HSE06 gives Li2HgSiSTe3 [Cm, no. 8] a calculated bandgap of 1.6 eV. PBEsol predicts that cubic sodium tetraselenoantimonate (at 1.5 GPa) (remark: without LO-TO splitting) has an ω_max(Γ) of 252 cm^-1. LDA predicts that CaYPTe [R3m] has an incompressibility of 65 GPa. r2SCAN predicts that InGa3Al2N6 [C222, no. 21] (-2% biaxial strain in the (001) plane) has an average volume per atom of 11 Å³/atom. PBEsol predicts that W3Ru4Ti [I4/mmm, no. 139] has an average volume per atom of 15 Å³/atom. LDA gives Sr2AsCl [R-3m, no. 166] an incompressibility of 39 GPa. LDA (VWN) predicts that PtLi7 [Fm-3m, no. 225] (+2% biaxial strain in the (001) plane) (remark: doubtful: the k-mesh, or the interpolation on it, may be too coarse) has a density of states within about 0.2 eV of the Fermi energy of 0.366 states/eV per atom. AM05 gives La3NbO7 [Cmcm, no. 63] a calculated min. direct gap of 3.059 eV. r2SCAN gives silver tetracyanoborate [P-43m, no. 215] (+0.8% uniaxial strain along [001]) (remark: doubtful) a hole eff. mass (directional harmonic avg.) of 4.513 mₑ. r2SCAN gives cobalt disilicide [Pnnm, no. 58] an average volume per atom of 13 Å³/atom. Experiment gives CoSi2 (Fm-3m) a volume of 12.87 Å³/atom (diffraction). TPSS predicts that Cs2Zn2SbP [P-6m2, no. 187] has an average volume per atom of 33 Å³/atom. r2SCAN predicts that CaTl2Bi2 [P6_3/mmc, no. 194] has a density of states within about 0.2 eV of the Fermi energy of 0.235 states/eV per atom, an arithmetic mean of the Voigt and Reuss shear moduli of 11.57 GPa, a polycrystalline Young's modulus (Hill) of 30.63 GPa, an elastic modulus C11 of 46.75 GPa, an elastic modulus C12 of 19.92 GPa and an elastic modulus C13 of 20.65 GPa.